rhombohedral BaSb<sub>2</sub>O<sub>4</sub> (No. 166) by optB88-vdW (remark: without LO-TO splitting) → highest phonon wavenumber at q = 0 (without LO–TO splitting) 693 cm⁻¹
tetragonal MgCdZn<sub>2</sub>Se<sub>4</sub> (No. 111) by SevenNet-0 (machine-learned potential) (remark: without LO-TO splitting) → highest phonon wavenumber at q = 0 (without LO–TO splitting) 263 cm⁻¹
tetragonal Ag<sub>3</sub>TiAl<sub>4</sub> (No. 123), on the lattice of Ag3CoAl4 by MACE-MPA-0 (machine-learned potential) (remark: without LO-TO splitting) → highest phonon wavenumber at q = 0 (without LO–TO splitting) 320 cm⁻¹
orthorhombic SrO<sub>2</sub> (No. 63) by GGA-PBEsol (remark: without LO-TO splitting) → highest phonon wavenumber at q = 0 (without LO–TO splitting) 900 cm⁻¹ [observed: SrO2 (I4/mmm): highest zone-centre phonon = 865 cm⁻¹ (powder, Raman)]
CaRhSn (P4/nmm) by r²SCAN (remark: without LO-TO splitting) → highest phonon wavenumber at q = 0 (without LO–TO splitting) 206 cm⁻¹
orthorhombic VMoIrRh (No. 47) by HSEsol (remark: without LO-TO splitting) → highest phonon wavenumber at q = 0 (without LO–TO splitting) 243 cm⁻¹
B1 InN, +6.75% shear strain between [110] and [001] by optB88-vdW (remark: without LO-TO splitting) → highest phonon wavenumber at q = 0 (without LO–TO splitting) 255 cm⁻¹ [observed: InN (F-43m): highest zone-centre phonon = 457 cm⁻¹ (film, Raman scattering)]
Ga2BiAsO8 (Cmmm) by r²SCAN (remark: doubtful: two programs disagree under PBEsol; without LO-TO splitting) → highest phonon wavenumber at q = 0 (without LO–TO splitting) 776 cm⁻¹
orthorhombic CoPdAgIn (No. 47) by r²SCAN (remark: without LO-TO splitting) → highest phonon wavenumber at q = 0 (without LO–TO splitting) 196 cm⁻¹
MgHg2ZnTe4 (R3m) by PET-OMAD-S (machine-learned potential) (remark: without LO-TO splitting) → highest phonon wavenumber at q = 0 (without LO–TO splitting) 259 cm⁻¹
monoclinic RhGaBr<sub>6</sub> (No. 5) by HSE06+D3 (remark: without LO-TO splitting) → highest phonon wavenumber at q = 0 (without LO–TO splitting) 272 cm⁻¹
orthorhombic K<sub>2</sub>PtS<sub>2</sub> (No. 71), +2% biaxial strain in the (010) plane by GGA-PBEsol (remark: without LO-TO splitting) → highest phonon wavenumber at q = 0 (without LO–TO splitting) 347 cm⁻¹
C49 HfSi2 (Cmcm), +1% biaxial strain in the (010) plane by GGA-PBEsol (remark: without LO-TO splitting) → highest phonon wavenumber at q = 0 (without LO–TO splitting) 430 cm⁻¹
orthorhombic Co<sub>2</sub>C (No. 58), -2.25% biaxial strain in the (001) plane by r²SCAN (remark: without LO-TO splitting) → highest phonon wavenumber at q = 0 (without LO–TO splitting) 740 cm⁻¹
tetragonal FeRh<sub>3</sub>Al<sub>2</sub> (No. 123), -1.5% uniaxial strain along [100] by SevenNet-l3i5 (machine-learned potential) (remark: without LO-TO splitting) → highest phonon wavenumber at q = 0 (without LO–TO splitting) 378 cm⁻¹
A15 Ta<sub>3</sub>Au by MACE-MPA-0 (machine-learned potential) (remark: without LO-TO splitting) → highest phonon wavenumber at q = 0 (without LO–TO splitting) 88 cm⁻¹
cubic SrPdF<sub>6</sub> (No. 225), +2% biaxial strain in the (001) plane by HSEsol (remark: without LO-TO splitting) → highest phonon wavenumber at q = 0 (without LO–TO splitting) 639 cm⁻¹
orthorhombic SrCaIr<sub>4</sub>Ge<sub>4</sub> (No. 65), +0.5% biaxial strain in the (001) plane by PET-OMat-S (machine-learned potential) (remark: without LO-TO splitting) → highest phonon wavenumber at q = 0 (without LO–TO splitting) 253 cm⁻¹
monoclinic CaClI (No. 12) by rVV10 (remark: without LO-TO splitting) → highest phonon wavenumber at q = 0 (without LO–TO splitting) 237 cm⁻¹
tetragonal YC<sub>2</sub>, +1% uniaxial strain along [110] by N12 (remark: without LO-TO splitting) → highest phonon wavenumber at q = 0 (without LO–TO splitting) 1715 cm⁻¹
SnHfO3 (R3m), -1.5% biaxial strain in the (0001) plane by r²SCAN (remark: without LO-TO splitting) → highest phonon wavenumber at q = 0 (without LO–TO splitting) 628 cm⁻¹
WZ InP, +3% shear strain between [11-20] and [0001] by Vashishta (force field) (remark: without LO-TO splitting) → highest phonon wavenumber at q = 0 (without LO–TO splitting) 354 cm⁻¹ [observed: unstrained InP (zinc blende, F-43m): highest zone-centre phonon = 302 cm⁻¹ (confocal micro-Raman)]
tetragonal Cu<sub>2</sub>CdTiS<sub>4</sub> (No. 121) by PET-MAD-S 1.6 (machine-learned potential) (remark: without LO-TO splitting) → highest phonon wavenumber at q = 0 (without LO–TO splitting) 399 cm⁻¹
tetragonal CsCaTlF<sub>4</sub> (No. 107) by GGA-PBEsol (remark: without LO-TO splitting) → highest phonon wavenumber at q = 0 (without LO–TO splitting) 405 cm⁻¹
monoclinic wolframite-type CuWO<sub>4</sub>, +3% biaxial strain in the (010) plane, other dimensions held by HSE (remark: not the ground state; without LO-TO splitting) → highest phonon wavenumber at q = 0 (without LO–TO splitting) 943 cm⁻¹ [observed: unstrained CuWO4 (P-1): highest zone-centre phonon = 906 cm⁻¹ (single crystal, Raman scattering)]
tetragonal BaMgAsBr (No. 129), -1% biaxial strain in the (110) plane by HSE (remark: without LO-TO splitting) → highest phonon wavenumber at q = 0 (without LO–TO splitting) 272 cm⁻¹
rhombohedral Mn<sub>5</sub>Si (No. 155) by GGA-PBEsol (remark: without LO-TO splitting) → highest phonon wavenumber at q = 0 (without LO–TO splitting) 404 cm⁻¹
SrVNO2 (Ima2) by r²SCAN (remark: without LO-TO splitting) → highest phonon wavenumber at q = 0 (without LO–TO splitting) 968 cm⁻¹
tetragonal Ti<sub>6</sub>Mn<sub>4</sub>CoPd (No. 139) by PET-OMat-S (machine-learned potential) (remark: without LO-TO splitting) → highest phonon wavenumber at q = 0 (without LO–TO splitting) 318 cm⁻¹
PbB2SnO6 (R-3), +3% uniaxial strain along [0001] by r²SCAN (remark: without LO-TO splitting) → highest phonon wavenumber at q = 0 (without LO–TO splitting) 1232 cm⁻¹
tetragonal MgLa<sub>2</sub>Y (No. 99) by GAM (remark: without LO-TO splitting) → highest phonon wavenumber at q = 0 (without LO–TO splitting) 219 cm⁻¹
cubic ScZr<sub>3</sub>N (No. 221) by r²SCAN (remark: without LO-TO splitting) → highest phonon wavenumber at q = 0 (without LO–TO splitting) 469 cm⁻¹